Simulation summary

PET-MAD-S 1.6 (machine-learned potential) gives Cu2HgGeSe2Te2 (Amm2) a volume of 26.0 Å³ per atom.
r²SCAN+D3(BJ) gives C10H6As4O4 (Fmmm, #69) (+2.4% isotropic strain within the (001) plane) a volume of 15.2 Å³ per atom.
PET-OMat-S (machine-learned potential) gives Ca2Pt2In (Immm, #71) a volume of 23.1 Å³ per atom.
PET-OMAD-S (machine-learned potential) predicts that YSc2Al2N5 (R3m, #160) has a volume of 10.6 Å³ per atom.
MACE-MPA-0 (machine-learned potential) predicts that LuAsO3 (R3m, #160) has a volume of 16.6 Å³ per atom.
r2SCAN predicts that Ca3Ni7SiGe (R-3m, #166) (R-3m chemical order, 100% hetero-pairs) has a volume of 14.8 Å³ per atom.
Experiment gives NbAs (I41md) a volume of 17.39 Å³/atom (diffraction). PET-OMat-S+D3(BJ) (machine-learned potential) predicts that NbAs (I41md) has a volume of 17.3 Å³ per atom.
In the lab, NaMoTl2F6 (Fm-3m) shows a volume of 16.17 Å³/atom (diffraction). PBEsol gives NaMoTl2F6 (Fm-3m) a volume of 15.8 Å³ per atom.
r2SCAN predicts that ordered Hf0.5Zr0.5Fe2 (P-3m1, #164) has a volume of 14.8 Å³ per atom.
PET-MAD-S 1.6 (machine-learned potential) gives PdAl2 (Fm-3m) (at 4 GPa) a volume of 16.7 Å³ per atom.
SevenNet-0 (machine-learned potential) gives RbKSrCr2O8 (R3m, #160) (+3% isotropic strain within the (0001) plane) a volume of 17.1 Å³ per atom.
PBEsol predicts that Ti2N2Se (P63/mmc) has a volume of 12.5 Å³ per atom.
r2SCAN predicts that Ru4Cu3Ag2 (Imm2) (at 4 GPa) has a volume of 13.5 Å³ per atom.
PET-OMAD-S (machine-learned potential) predicts that CuZnHgBSe4 (I-4, #82) (-0.5% [100] uniaxial strain) has a volume of 20.5 Å³ per atom.
In the lab, Ba3V2O3S4 (P63) shows a volume of 22.12 Å³/atom (293 K, diffraction). r2SCAN predicts that Ba3V2O3S4 (P6_3, #173) has a volume of 22.4 Å³ per atom.
PET-OMat-S (machine-learned potential) predicts that VCr7 (P4/mmm) has a volume of 11.7 Å³ per atom.